tetragonal Nb2O5 (P4_12_12) by r2SCAN meta-GGA -> mean atomic volume 14.0 A^3/atom [measured: Nb2O5 (C2/c): volume 11.91 Å³/atom (diffraction)]
cubic ScMoRu2 (Fm-3m) by r2SCAN meta-GGA -> mean atomic volume 15.3 A^3/atom
beta-CuAlCl4 by r²SCAN+rVV10 -> mean atomic volume 23.4 A^3/atom [measured: volume 25.06 Å³/atom (293 K, diffraction)]
orthorhombic YBC (Cmcm) by r²SCAN+rVV10 -> mean atomic volume 12.9 A^3/atom
rhombohedral LiI3 (R32) by r²SCAN+D4 -> mean atomic volume 56.9 A^3/atom
monoclinic HfSeI2 (C2/m) by DFT (PBE) -> mean atomic volume 42.4 A^3/atom
Ruddlesden–Popper Ba3Sn2O7 by r2SCAN meta-GGA -> mean atomic volume 15.5 A^3/atom
orthorhombic LiSi2As3 (Cmc2_1) by r2SCAN meta-GGA -> mean atomic volume 21.7 A^3/atom
tetragonal Sr2ZnN2 (I4/mmm) by r2SCAN meta-GGA -> mean atomic volume 19.0 A^3/atom [measured: volume 19.24 Å³/atom (diffraction)]
monoclinic WO2Br2 (Cc) by r²SCAN+D4 -> mean atomic volume 22.5 A^3/atom
NbOBrF (Imm2) by r²SCAN+rVV10 -> mean atomic volume 18.3 A^3/atom
orthorhombic BiBr2F (Cmc2_1) by optB86b-vdW -> mean atomic volume 27.9 A^3/atom
hexagonal Zr4Re3 (P6/mmm) by r2SCAN meta-GGA -> mean atomic volume 19.1 A^3/atom
Li2BaSn (Pmmn) by r²SCAN+rVV10 -> mean atomic volume 28.0 A^3/atom
monoclinic PbSnW2O8 (C2) by r²SCAN+rVV10 -> mean atomic volume 14.7 A^3/atom
TlCuMnSe2 (I-4m2) by r2SCAN meta-GGA -> mean atomic volume 22.9 A^3/atom